Computed values

DFT-PBEsol gives ZnCdV2O7 (C2) (C2 order with 100% unlike pairs) an atomic volume of 12.9 Å^3/atom. DFT-PBEsol predicts that Ni<sub>2</sub>PdPtSi<sub>2</sub> (P3m1) has a DOS within ~0.2 eV of E<sub>F</sub> of 0.400 states/eV per atom. DFT-r2SCAN gives SiSn (F-43m) a computed electronic band gap of 0.76 eV. DFT-PBEsol predicts that ZnO (zinc monoxide) (F-43m) has a direction-averaged hole mass m<sub>h</sub> (harmonic mean) of 0.329 m_0. As measured, ZnO (wurtzite, P63mc) has a hole mass of 0.59 m_e (single value). PET-OMat-S (machine-learned potential) predicts that H<sub>6</sub>In<sub>2</sub>Li (P321) has an atomic volume of 12.0 Å^3/atom. DFT-HSE06 predicts that GeHfO<sub>6</sub>Si (P2) has a computed electronic band gap of 6.22 eV. PET-MAD-S 1.6 (machine-learned potential) predicts that InGaAsSb (Pmm2) (+2.4% biaxial strain in the (001) plane) has a softest optical mode frequency at q = 0 (negative if unstable) of 58.87 1/cm. GFN1-xTB (tight binding) predicts that B<sub>8</sub>N<sub>7</sub>P (Cm) has an atomic volume of 6.6 Å^3/atom. DFT-HSE06 gives STe<sub>2</sub>V<sub>2</sub> (P-6m2) (spins antiparallel between neighbouring (11-20) planes) a net magnetic moment μ of 0.00 Bohr magnetons per atom. MS2 gives Co<sub>3</sub>Ge<sub>2</sub>SiTi<sub>3</sub> (P-62m) a DOS at E<sub>F</sub> of 0.567 states/eV per atom, a spin polarization near E<sub>F</sub> of 20.32 % and a largest atomic spin magnetic moment of 0.336 μB. revPBE predicts that CrMnO<sub>4</sub> (Cmmm) has a net magnetic moment μ of 0.16 Bohr magnetons per atom. Experimentally, Mn0.5Cr0.5O2 (alloy, orthorhombically distorted rutile, CaCl2 type, Pnnm) has a saturation moment per atom of 0.107 μB. DFT-PBEsol predicts that P<sub>4</sub>Sr<sub>3</sub> (Fdd2) has an atomic volume of 25.1 Å^3/atom. In the lab, it shows a volume of 25.90 Å³/atom (diffraction). DFT-PBE gives α-titanium ((0001)-plane biaxial strain: +0.5%) a DOS within ~0.2 eV of E<sub>F</sub> of 1.095 states/eV per atom, a mean magnitude of the group velocity on the Fermi surface of 2.711 10⁵ m/s, an E<sub>strain</sub> of 0.173 meV atom⁻¹ and a mean in-plane stress σ<sub>∥</sub> (positive = tensile) of 0.930 GPa. DFT (LDA) predicts that TiHfC2 (R3m) (remark: doubtful: the gap is so narrow that the bands may be inverted) has an electron band mass of 0.73 m_0. non-SCC DFTB (tight binding) predicts that alpha-cristobalite silicon(IV) oxide (P4<sub>1</sub>2<sub>1</sub>2) has a relative total energy (P213 phase taken as zero) of -6.61 meV atom⁻¹. MACE-MPA-0 (machine-learned potential) predicts that Al<sub>2</sub>GaInSb<sub>4</sub> (Pm) has a formation enthalpy of -0.14 eV/atom. DFT-PBE predicts that AlGaP2 (P3m1) has an atomic volume of 20.9 Å^3/atom. PET-OMAD-S (machine-learned potential) predicts that TlYTe2 (I4/mcm) (remark: without LO-TO splitting) has an ω<sub>max</sub>(Γ) of 188 1/cm. DFT-r2SCAN predicts that Bi<sub>3</sub>LiO<sub>8</sub>V<sub>2</sub> (Cm) has a net magnetic moment μ of 0.29 Bohr magnetons per atom. PET-OMat-S (machine-learned potential) predicts that NiPbTh (P-62m) has an atomic volume of 22.8 Å^3/atom. DFT-r2SCAN gives Ca<sub>4</sub>O<sub>5</sub>Zn (I4/mmm) (remark: doubtful) a direction-averaged hole mass m<sub>h</sub> (harmonic mean) of 1.101 m_0. vdW-DF-cx predicts that Co<sub>2</sub>InSb (P-6m2) has a net magnetic moment μ of 0.37 Bohr magnetons per atom. SevenNet-0 (machine-learned potential) predicts that AsGaIn<sub>4</sub>P<sub>4</sub> (R3m) has a formation enthalpy of -0.24 eV/atom. DFT-HSE06 gives Cr<sub>2</sub>SbTe (P-6m2) ((0001)-plane biaxial strain: +1.2%) a net magnetic moment μ of 1.75 Bohr magnetons per atom.